DFT results

According to r²SCAN, cubic AuBa2P (Fm-3m) has an atomic volume of 30.5 Å3/atom. According to r2SCAN+D4, monoclinic AgKO2 (C2/c) (under biaxial strain of +0.5% in the (001) plane) has an atomic volume of 19.5 Å3/atom. At the HSEsol level, Ba2BiTaO6 (C2/m) (+2% uniaxial strain along [001], other dimensions held) shows a calculated E_g (direct) of 3.441 eV. In experiments on Ba2BiTaO6 (R-3), the band gap is 3.2 eV (film, 40 nm, optical absorption). According to HISS, AuCu4 (I4/m) (remark: without LO-TO splitting) has a highest Γ-point phonon frequency of 197 1/cm.